Simulation summary

Crystal & Symmetry & System & Theory & Remark & Result & experiment \\
\hline
FeRh2Ag & P4/mmm & - & PBEsol & not the ground state & theoretical density 11.29 g/cm^3; mean nearest-neighbour (NN) spacing 2.558 Å; a-axis length 2.684 Å; lattice constant c 7.547 Å; mean Rh-site bond distance (CN = 12) 2.682 Å & - \\
dimolybdenum carbide (Mo₂C) & I4/mcm & - & r2SCAN & - & theoretical density 9.633 g/cm^3; mean nearest-neighbour (NN) spacing 2.315 Å; a-axis length 5.245 Å; lattice constant c 5.110 Å; mean C-site bond distance (CN = 10) 2.363 Å & Mo2C (hexagonal, P63/mmc): density 8.9 g/cm³ \\
ScNbMn₂ & P4/mmm & - & PBEsol & - & theoretical density 7.041 g/cm^3; mean nearest-neighbour (NN) spacing 2.627 Å; a-axis length 3.057 Å; lattice constant c 6.251 Å; mean Sc-site bond distance (CN = 8) 2.757 Å & - \\
Hf₄AuAsO₂ & P6̄m2 & - & r2SCAN & - & theoretical density 13.54 g/cm^3; mean nearest-neighbour (NN) spacing 2.399 Å; a-axis length 3.388 Å; lattice constant c 12.56 Å; mean Hf-site bond distance (CN = 3) 2.291 Å & - \\
strontium squarate (SrC₄O₄) & I4₁/amd & - & HSE06 & - & theoretical density 2.418 g/cm^3; mean nearest-neighbour (NN) spacing 1.386 Å; a-axis length 7.278 Å; lattice constant c 10.35 Å; mean Sr-site bond distance (CN = 4) 2.532 Å & a = 7.21, c = 10.338 Å (SrADC type, tetragonal, 300 K, X-ray diffraction) \\
MnNi₁₅ & Pm3̄m & - & r2SCAN & - & theoretical density 9.000 g/cm^3; mean nearest-neighbour (NN) spacing 2.391 Å; a-axis length 5.567 Å; mean Ni-site bond distance (CN = 8) 2.408 Å & - \\
ScInPbI₆ & P312 & - & PBEsol & - & theoretical density 4.994 g/cm^3; mean nearest-neighbour (NN) spacing 2.966 Å; a-axis length 7.793 Å; lattice constant c 7.134 Å; mean I-site bond distance (CN = 3) 3.144 Å & - \\
Cr₂CdC & R3m & - & r2SCAN & - & theoretical density 7.360 g/cm^3; mean nearest-neighbour (NN) spacing 2.220 Å; a-axis length 2.962 Å; lattice constant c 20.35 Å; mean Cd-site bond distance (CN = 12) 2.949 Å & - \\
B1 zinc oxide & - & +0.75% strain applied along the [001] axis & HSE06 & - & theoretical density 6.908 g/cm^3; mean nearest-neighbour (NN) spacing 2.131 Å; min. O–1NN distance 2.131 Å; maximum first-shell O–neighbour separation r_max 2.153 Å; average transverse strain -0.274 % & unstrained ZnO (rock salt, Fm-3m): density 6.91 g/cm³ \\
vanadium(III) sulfide (V₂S₃) & R3̄c & - & r2SCAN & - & theoretical density 4.226 g/cm^3; mean nearest-neighbour (NN) spacing 2.332 Å; a-axis length 5.687 Å; lattice constant c 16.67 Å; mean S-site bond distance (CN = 4) 2.357 Å & V2S3 (phase not stated): density 4.7 g/cm³ (specific gravity) \\
chlorine (Cl) & Cmce & - & HSE06+D3 & - & theoretical density 1.867 g/cm^3; mean nearest-neighbour (NN) spacing 1.971 Å; unit-cell edge length b 4.471 Å; lattice constant c 8.386 Å; min. NN distance for Cl 1.971 Å & density 2.09 g/cm³ (solid, solidified gas), a = 6.29, b = 4.5, c = 8.21 Å (diffraction, on the paper's own axes) \\
MgSc₂ZrO₆ & R3 & - & r2SCAN & - & theoretical density 4.279 g/cm^3; mean nearest-neighbour (NN) spacing 2.057 Å; a-axis length 5.333 Å; lattice constant c 14.25 Å; mean Zr-site bond distance (CN = 6) 2.115 Å & - \\
La₂NiFeSi₄ & Amm2 & - & r2SCAN & - & theoretical density 5.722 g/cm^3; mean nearest-neighbour (NN) spacing 2.547 Å; a-axis length 4.084 Å; unit-cell edge length b 4.232 Å; lattice constant c 16.95 Å; mean Ni-site bond distance (CN = 4) 2.337 Å & - \\
YMnRh2 & P4/mmm & - & PBEsol & - & theoretical density 8.914 g/cm^3; mean nearest-neighbour (NN) spacing 2.768 Å; a-axis length 4.432 Å; lattice constant c 3.316 Å; mean Y-site bond distance (CN = 8) 2.768 Å & - \\
GeO & Pnma & - & r2SCAN+rVV10 & - & theoretical density 4.803 g/cm^3; mean nearest-neighbour (NN) spacing 1.920 Å; a-axis length 8.947 Å; unit-cell edge length b 2.980 Å; lattice constant c 4.597 Å; mean Ge-site bond distance (CN = 3) 1.935 Å & - \\
Nb₂MoGa₂ & P4/mbm & - & r2SCAN & - & theoretical density 8.669 g/cm^3; mean nearest-neighbour (NN) spacing 2.544 Å; a-axis length 6.761 Å; lattice constant c 3.530 Å; mean Nb-site bond distance (CN = 6) 2.675 Å & - \\